Compound, Symmetry, System, expt., Functional, Remark, Result
ZnMn2SnO6, "R3, no. 146", -, -, LDA, -, magnetic moment 0.8 Bohr magnetons per atom
Hf2ZrAg, "P4/mmm, no. 123", -, -, PBEsol, -, electrical resistivity at 300 K 34 μΩ cm
LaSi2, "P63mc, no. 186", -, -, PET-MAD-S 1.6 (machine-learned potential), -, atomic volume 23 Å³/atom
ordered GaP0.5Sb0.5, "Pmn21, no. 31", -, -, B1WC, -, theoretical bandgap 0.7 eV
CaAuP, "P63/mmc, no. 194", -, -, SevenNet-l3i5 (machine-learned potential), without LO-TO splitting, maximum zone-center phonon frequency (no LO-TO splitting) 238 cm⁻¹
ordered Si0.1Ge0.9, "I-4m2, no. 119", [110] axis strained uniaxially by +1.6%, -, PET-OMAD-S (machine-learned potential), -, strain energy 1.461 meV per atom; uniaxial stress σ (positive in tension) 1.309 GPa
CGeSi6, "R3m, no. 160", -, -, AM05, -, E_form 0.2 eV/atom
PdCuSb2, "P-3m1, no. 164", cell parameters taken from PdAuSb2, -, vdW-DF2, -, theoretical bandgap 0.0 eV
La2TaNb3Ir4, "C222, no. 21", -, -, MACE-MPA-0 (machine-learned potential), -, VRH shear modulus G 45.08 GPa; Hill Young's modulus EH 121.7 GPa; maximum phonon frequency at Γ (simulation cell) 225.1 cm⁻¹; mixing energy relative to LaTa2Ir2 and LaNb2Ir2 in the I4/mmm structure 0.319 meV per atom; VRH Poisson's ratio 0.349; aggregate compressional wave velocity VP 4.082 km/s
La2O2Se, "P-3m1, no. 164", -, volume = 20.44 Å³/atom (diffraction), HSE06, -, atomic volume 21 Å³/atom
Ta3VN2, "P3m1, no. 156", -, -, PBEsol, -, D(E) averaged from about 0.2 eV below to about 0.2 eV above EF 0.445 states/eV per atom; VRH shear modulus G 131.7 GPa; Hill Young's modulus EH 340.8 GPa; second-order elastic constant C11 470.1 GPa; second-order elastic constant C12 133.6 GPa; second-order elastic constant C13 206.9 GPa
TaNbCo4Al6, "I4/mmm, no. 139", -, -, r²SCAN, -, D(E) averaged from about 0.4 eV below to about 0.4 eV above EF 0.485 states/eV per atom; maximum phonon frequency at Γ (simulation cell) 407.7 cm⁻¹; mixing energy relative to NbCo2Al3 and TaCo2Al3 in the P4/mmm structure 1.567 meV per atom